{"compound": "La4Al3In", "space_group": "C2/m, No. 12", "method": "HSE", "enthalpy of formation [eV atom⁻¹]": -0.53}
{"compound": "Nb2Co7", "space_group": "C2/m, No. 12", "method": "GGA-PBEsol", "remark": "doubtful", "distance from niobium to the furthest atom in its first coordination sphere [angstrom]": 3.260}
{"compound": "Hf2N2O", "space_group": "C2/m", "system": "-2% biaxial strain in the (001) plane", "method": "HSE06@PBE", "calculated bandgap energy [eV]": 3.11}
{"compound": "SiNH6F", "space_group": "R3m, No. 160", "method": "PBEsol+D3", "mean atomic volume [Å³/atom]": 9.5}
{"compound": "SbGaO2S", "space_group": "P4mm, No. 99", "method": "GGA-PBEsol", "remark": "without LO-TO splitting", "ω_max(Γ) [cm⁻¹]": 526}
{"compound": "indium germanate (In2Ge2O7)", "space_group": "Fd-3m, No. 227", "system": "(111)-plane biaxial strain: -1.5%", "method": "r²SCAN", "mean atomic volume [Å³/atom]": 10.4, "lab value": "unstrained In2Ge2O7 (C2/m): volume = 12.73 Å³/atom (300 K, diffraction)"}
{"compound": "IrIn2BiO8", "space_group": "Cmmm, No. 65", "system": "(001)-plane biaxial strain: +0.8%", "method": "SevenNet-l3i5 (machine-learned potential)", "mean atomic volume [Å³/atom]": 13.3}
{"compound": "RuPd4CoSi3", "space_group": "Amm2", "method": "GGA-PBEsol", "bulk modulus K [GPa]": 208}
{"compound": "Bi2TeO6", "space_group": "Cmce, No. 64", "system": "(100)-plane biaxial strain: -3%, cell clamped out of plane", "method": "GGA-PBEsol", "elastic strain energy [meV/atom]": 24.19, "mean biaxial stress (tension positive) [GPa]": -9.749}
{"compound": "Fe5Co2Ni", "space_group": "R3m", "method": "r²SCAN", "average DOS within approximately ±0.2 eV of the Fermi level [states/eV per atom]": 0.681, "spin polarisation of the electronic states near the Fermi level [%]": -59.74, "maximum site-projected spin moment [μ_B]": 3.005}
{"compound": "Y4Ru4Ga", "space_group": "C2/m, No. 12", "system": "same cell size and shape as Y4Co4Ga", "method": "r²SCAN", "Debye temperature (elastic) [K]": 258.5}
{"compound": "RbCuMnTe2", "space_group": "I-4m2, No. 119", "system": "under uniaxial strain of -2.4% in the [001] direction", "method": "r²SCAN", "maximum site-projected spin moment [μ_B]": 4.312, "elastic strain energy [meV/atom]": 1.794, "longitudinal stress in uniaxial tension (+) or compression (−) [GPa]": -0.782}
{"compound": "1T-platinum diselenide", "system": "under uniaxial strain of +0.5% in the [11-20] direction", "method": "rev-vdW-DF2", "mean atomic volume [Å³/atom]": 20.6, "lab value": "unstrained PtSe2 (P-3m1): volume = 20.18 Å³/atom (diffraction)"}
{"compound": "Cr2Ga2SeS5", "space_group": "Cm", "system": "spins alternating (001) planes", "method": "HSE", "calculated bandgap energy [eV]": 2.11}
{"compound": "B8P6SbAs", "space_group": "Amm2, No. 38", "system": "under uniaxial strain of -1.2% in the [001] direction", "method": "TM", "hole effective mass (harmonic mean over directions) [m₀]": 0.299}
{"compound": "calcium astatide (CaAt2)", "space_group": "P-3m1, No. 164", "system": "(0001)-plane biaxial strain: +3%", "method": "CAM-B3LYP", "calculated smallest direct gap [eV]": 6.303}